Simulation summary

monoclinic Ga2In2BAs5 (Cm, #8), -1% axial strain in the [100] direction | PBEsol | volume 22 Å^3/atom
monoclinic Al5NiAgBa (C2, #5) | PBEsol | volume 19 Å^3/atom
Sn6Te5Se (C2/m) | r2SCAN+SOC | volume 31 Å^3/atom
ψ-In2Au3 | MACE-MPA-0 (machine-learned potential) | volume 22 Å^3/atom
HfGe (Immm) | PBEsol | volume 19 Å^3/atom
rhombohedral Mo2Sb3 (R-3c, #167) | HSE06 | volume 22 Å^3/atom
SrCuZnGe2 (I-4m2) | PET-OMat-S (machine-learned potential) | volume 20 Å^3/atom
RbAuF6 (R-3), -0.5% biaxial strain in the (0001) plane | HSE06 | volume 17 Å^3/atom
trigonal Al2Ir3Mn (P-3m1, #164), at 15 gigapascals | r2SCAN | volume 13 Å^3/atom
rock-salt yttrium monoselenide (Fm-3m, #225), -0.8% axial strain in the [001] direction | PBEsol | volume 23 Å^3/atom; vs experiment: unstrained YSe (Fm-3m): volume = 23.76 Å³/atom (diffraction)
rhombohedral CuKRb2Cs2As2 (R-3m, #166) | r2SCAN | volume 36 Å^3/atom
La4Ag5Au (Amm2) | HISS | volume 27 Å^3/atom
tetragonal W5Ti4 (I4/mmm, #139) | HSE06 | volume 16 Å^3/atom
tetragonal BiNiO4 (I4_1md, #109) | PBEsol | volume 12 Å^3/atom
Co5Ni3Ag2 (Amm2) | SevenNet-l3i5 (machine-learned potential) | volume 12 Å^3/atom
monoclinic Cu3RuCa2O6 (C2/m, #12) | PBEsol | volume 14 Å^3/atom
rhombohedral SmSeF (R-3m, #166) | SevenNet-0 (machine-learned potential) | volume 23 Å^3/atom
triclinic C20H16Br4InS8Se8 (P-1, #2), at 1 gigapascals | rVV10 | volume 15 Å^3/atom
tetragonal Ge2SiN4 (I-42d, #122), +2% axial strain in the [001] direction | HSE06 | volume 11 Å^3/atom
tetragonal NpAsS (P4/nmm, #129), biaxial ε_∥ = +1%, (001) plane | PBEsol | volume 19 Å^3/atom
tetragonal Ga2CuNiPd4 (P4/mmm, #123) | HSE06 | volume 14 Å^3/atom
orthorhombic Zn3Mg2S2Se3 (Imm2, #44) | PBEsol | volume 22 Å^3/atom
rhombohedral AlPtSr2 (R3m, #160), biaxial ε_∥ = +2.4%, (0001) plane | PBEsol | volume 34 Å^3/atom
hexagonal AlV3N2 (P6_3/mmc, #194) | PBEsol | volume 10 Å^3/atom